ordered Mg₀.₁₂₅Zn₀.₈₇₅O (Pm), Cu_Zn center (site 7 of 7), with 14.3% copper by DFT (PBE) -> a 7.769 angstrom, unit cell dimension b 3.290 angstrom, c lattice constant 7.733 angstrom, avg. dopant–NN distance (4 neighbors) 2.002 angstrom, relative change in volume per atom -0.427 %
zinc-blende GaP (F-43m), V_P (q = 0) center, P-rich limit, 32-atom supercell by DFT (PBEsol) -> ΔEf 3.57 eV
(111)-oriented L12 AuCu₃ surface, 8.6 Å slab by revPBE -> E_vac − EF 4.60 eV
(110)-oriented half-Heusler TaFeSb surface, 14.7 Å slab by WC (remark: doubtful) -> E_vac − EF 4.04 eV
(11-20)-oriented Pb₃S₂Se surface (P-3m1), 8.4 Å slab by PET-MAD-S 1.6 (machine-learned potential) -> surface energy per unit area 0.28 J/m²
(010)-oriented Zr₄CN₃ surface (C2/m), 8.1 Å slab by rVV10 (remark: doubtful: it includes the strain energy of another functional's geometry) -> surface energy per unit area 3.06 J/m²
ordered Sn₀.₂₅Si₀.₂₅Ge₀.₅ (P-4m2) by SevenNet-0 (machine-learned potential) -> mean atomic volume 25.4 Å³ per atom
Mo2Fe (Fmmm) by vdW-DF2 -> magnetic moment 0.72 μB per atom
M'-YTaO4 (P2/c), (010) surface, 5.5 Å film by DFT (PBE) -> calculated lowest direct band-gap energy E_dir 4.713 eV [experiment: bulk YTaO4 (C2/c): optical gap 5.0 eV (single crystal, absorption edge from Tauc plots of polarized transmittance)]
Fe₂Pt₃Ni₃ (P4mm), Au_Ni center (next to 4 Fe, 6 Ni and 2 Pt), with 16.7% gold by vdW-DF-cx -> density of states within about 0.4 eV of the Fermi energy 0.977 states/eV per atom, spin polarisation in the vicinity of the Fermi level -50.06 %, total magnetic moment per cell 17.87 Bohr magnetons, largest on-site spin moment 3.122 Bohr magnetons
TaMnGe₄ (C2/m) by DFT-LDA -> density of states within about 0.2 eV of the Fermi energy 0.424 states/eV per atom, spin polarisation in the vicinity of the Fermi level 9.85 %, largest on-site spin moment 0.993 Bohr magnetons
TiSiC₂ (P3m1) by DFT (PBE) -> calculated width of the largest electronic gap close to EF 0.828 eV, calculated highest occupied to lowest unoccupied eigenvalue gap 0.828 eV
Li₂ZnCl₄ (I4₁/amd), Se_Cl center, 1 of 16 replaced by PBE0 -> calculated highest occupied to lowest unoccupied eigenvalue gap 0.000 eV
BiSbSe₂Te (R3m), isolated sheet, 3 monolayers by r2SCAN+D3(BJ) (remark: doubtful) -> ionization energy 5.43 eV
ZrTiGe₂O₈ (Immm) by DFT (PBEsol) -> calculated E_gap 1.42 eV
C40 NbSi2 (P6222), (0001) surface, 8.8 Å film by DFT (PBEsol) -> density of states within about 0.2 eV of the Fermi energy 0.763 states/eV per atom